Task: estimate the PET-OMat-S (machine-learned potential) result for V$_{2}$BiTaO$_{10}$ in Amm2, no. 38.
Answer: volume 16.6 Å³/atom

Task: estimate the r2SCAN+D3(BJ)-ATM result for α-RbN$_{3}$.
Answer: volume 18.3 Å³/atom

Q: What does DFT (r2SCAN) give for Zn$_{2}$CdMgBa$_{2}$Se$_{6}$ in C2/m, no. 12 (+0.8% (010) biaxial strain)?
A: The static permittivity is 15.5.

Task: estimate the DFT (LDA) result for Ba$_{4}$AsSe$_{2}$I in P2/m, no. 10 (remark: doubtful: it includes the strain energy of another functional's geometry).
Answer: energy of formation -1.78 eV/atom

Q: What does PET-OMat-S (machine-learned potential) give for NiZr$_{2}$Si$_{2}$ in P4/mbm, no. 127 (remark: without LO-TO splitting)?
A: The top optical phonon is 433 cm-1.

Q: What does PET-MAD-S 1.6 (machine-learned potential) give for Zr$_{2}$HfN in Immm, no. 71?
A: The lowest optical phonon at the zone centre (negative if imaginary) is 128.6 cm⁻¹.

Q: What does hybrid DFT (HSE06) give for RhPt4Au4 in I4/mmm?
A: The volume is 16.0 Å³/atom.

Q: What does hybrid DFT (HSE06) give for SnPd$_{3}$ in R-3m, no. 166?
A: The volume is 16.0 Å³/atom.
In experiments on SnPd3 (Pm-3m), the volume is 15.61 Å³/atom (diffraction).

Task: estimate the r2SCAN+SOC result for Y$_{2}$Se$_{3}$ in R-3c, no. 167.
Answer: volume 28.9 Å³/atom

Q: What does DFT (r2SCAN) give for Li2RaSiS4 in I-42m (remark: without LO-TO splitting)?
A: The top optical phonon is 507 cm-1.

Q: What does rVV10 give for BiSb$_{3}$S$_{6}$ in Cm, no. 8?
A: The mean electron mass is 0.23 m_e.

Task: estimate the DFT (r2SCAN) result for Na<sub>2</sub>MnSnCl<sub>6</sub> in R3.
Answer: mean electron mass 1.67 m_e

Q: What does hybrid DFT (HSE06) give for In2Te in P-3m1?
A: The density of states within about 0.2 eV of the Fermi level is 0.273 states/eV per atom and the mean Fermi velocity is 8.509 10⁵ m/s.

Task: estimate the DFT-PBEsol result for ZnSiP$_{2}$ in Pna2$_{1}$, no. 33.
Answer: static permittivity 12.4
When ZnSiP2 (I-42d) is measured, the static permittivity is 11.2.

Q: What does rVV10 give for TaSnTiSe$_{6}$ in P3m1, no. 156 (-1% (10-10) biaxial strain)?
A: The density of states within about 0.2 eV of the Fermi level is 0.380 states/eV per atom, the energy relative to the unstrained cell is 1.233 meV/atom and the mean in-plane stress, positive in tension is -0.862 GPa.

Q: What does optB88-vdW give for cubic InN (+1.6% (001) biaxial strain)?
A: The energy relative to the unstrained cell is 2.952 meV/atom and the mean in-plane stress, positive in tension is 1.899 GPa.